DFT results

Cu6SnPb (Pmm2)
functional: PBEsol
density of states N(E) averaged over approximately E_F ± 0.2 eV: 0.273 states/eV per atom

Ba2Si (Fm-3m), +0.75% biaxial strain in the (001) plane
functional: rSCAN
ΔE vs. the undeformed cell: 0.825 meV per atom
half-trace of the in-plane stress tensor (compression negative): 0.411 GPa

K2PtC2 (P-3m1), +1.5% biaxial strain in the (11-20) plane
functional: PBEsol
V/N: 24 A^3/atom

CuFe7C2 (P4/mmm)
functional: LDA
lattice parameter a: 5.192 Å
lattice parameter c: 3.687 Å
ρ: 7.993 g/cm³
average nearest-neighbor distance ⟨d_NN⟩: 1.985 Å
minimum first-shell coordination distance d_min of Fe: 1.825 Å
maximum first-shell Fe–neighbour separation r_max: 2.602 Å

titanium tetrabromide (C2/c), biaxially strained by +2.4% in the (001) plane, cell otherwise fixed
functional: PBE+D3(BJ)
computed band gap: 1.7 eV

Zr6CN5 (P2/m), under uniaxial strain of +1.2% in the [100] direction
functional: PBEsol
computed band gap: 0.0 eV

NiCoO2 (R-3m), (0001)-plane biaxial strain: +1.5%
functional: PBEsol
mean Fermi velocity ⟨v_F⟩: 2.340 10⁵ m/s
ΔE vs. the undeformed cell: 3.809 meV per atom
half-trace of the in-plane stress tensor (compression negative): 4.576 GPa

SiGe (Ama2), under uniaxial strain of -0.8% in the [100] direction
functional: r2SCAN
lowest zone-centre optic mode frequency (negative when imaginary): 69.46 1/cm

HfMo2N3 (Immm)
functional: r2SCAN+rVV10
remark: doubtful: it includes the strain energy of another functional's geometry
heat of formation: -0.9 eV per atom

In2GaTe2S2 (Pm), under uniaxial strain of +1% in the [100] direction
functional: PBE+D3(BJ)
V/N: 28 A^3/atom

Ga3P2As (P3m1), at 6 GPa
functional: PBEsol
lattice parameter a: 3.812 Å
lattice parameter c: 9.339 Å
ρ: 4.888 g/cm³
average nearest-neighbor distance ⟨d_NN⟩: 2.318 Å
minimum first-shell coordination distance d_min of Ga: 2.302 Å
maximum first-shell Ga–neighbour separation r_max: 2.390 Å

RbKAl2Cl8 (Cmmm)
functional: LDA
CBM effective mass: 0.45 m₀

Mn3Fe2Ni5 (P4/mmm), (001)-plane biaxial strain: +1.5%
functional: LDA
net magnetization: 1.9 μ_B/atom

B3AlP2Sb2 (Amm2)
functional: PBEsol
heat of formation: 0.2 eV per atom

MgLi2In (Fm-3m)
functional: PBEsol
ρ: 3.489 g/cm³
average nearest-neighbor distance ⟨d_NN⟩: 2.870 Å
lattice parameter a: 6.629 Å
average distance from the Li site to its 8 nearest neighbors: 2.870 Å

zabuyelite (lithium carbonate), (100)-plane biaxial strain: -1.5%
functional: PBE+D4
remark: doubtful
harmonic mean of the directional hole effective masses: 5.814 m₀

SnSi3O8 (Cmmm), under uniaxial strain of -2.4% in the [001] direction
functional: HSE06
computed band gap: 6.0 eV

hexagonal InGaO3 (P63/mmc)
functional: PBEsol
static dielectric constant ε_0: 13

YSc4InN6 (Amm2), (001)-plane biaxial strain: +1.2%
functional: r2SCAN
maximum first-shell In–neighbour separation r_max: 2.337 Å
strain along the (001) plane normal: -1.415 %

TiW (Pm-3m)
functional: PBE
remark: doubtful: it includes the strain energy of another functional's geometry
ΔE relative to R3: 40.73 meV per atom

GeSi3O8 (Cmmm), (001)-plane biaxial strain: -1.5%
functional: PBEsol
V/N: 8 A^3/atom

Sc2In2AlN5 (R3m), under uniaxial strain of -1.5% in the [0001] direction
functional: LAK
computed direct band gap: 2.366 eV

palladium (Fm-3m), pressure: 2.5 GPa
functional: PBEsol
density of states N(E) averaged over approximately E_F ± 0.2 eV: 2.097 states/eV per atom
mean Fermi velocity ⟨v_F⟩: 3.041 10⁵ m/s
ħω_p (directional average): 7.559 eV
direction-averaged ρλ: 4.020 10⁻¹⁶ Ω m²
experiment: Pd (Fm-3m) at ambient pressure: plasma energy 5.46 eV (Drude fit by eye to infrared optical constants)

Ga2PAs (Pm)
functional: r2SCAN
V/N: 21 A^3/atom

rhombohedral Sb (R-3m), +2% biaxial strain in the (0001) plane
functional: PBEsol
ΔE vs. the undeformed cell: 7.419 meV per atom
half-trace of the in-plane stress tensor (compression negative): 1.949 GPa

Ga6AlP3As4 (R3m)
functional: GFN1-xTB (tight binding)
V/N: 23 A^3/atom

α-tin monosulfide
functional: LDA
computed band gap: 0.6 eV
experiment: band gap 1.16 eV (orthorhombic (GeS-type, Pnma), single crystal, 20 K, x-polarised optical absorption)

In3PAs2 (Imm2)
functional: r2SCAN
lowest zone-centre optic mode frequency (negative when imaginary): 55.85 1/cm

trizinc diantimonide (P42/nmc)
functional: PBEsol
ρ: 6.064 g/cm³
average nearest-neighbor distance ⟨d_NN⟩: 2.623 Å
lattice parameter a: 8.964 Å
lattice parameter c: 11.98 Å
average distance from the Sb site to its first coordination shell: 2.682 Å
experiment: Zn3Sb2 (orthorhombic): density 6.33 g/cm³

SnSrHf2O6 (P4/mmm)
functional: PBEsol
remark: doubtful
CBM effective mass: 0.47 m₀

4H-zinc sulfide, (0001)-plane biaxial strain: -0.75%
functional: PBEsol+U
CBM effective mass: 0.18 m₀
experiment: unstrained ZnS (hexagonal (C6v)): electron mass 0.28 m_e (single crystal)

ReSTe, 2D sheet
functional: PBE
heat of formation: 0.0 eV per atom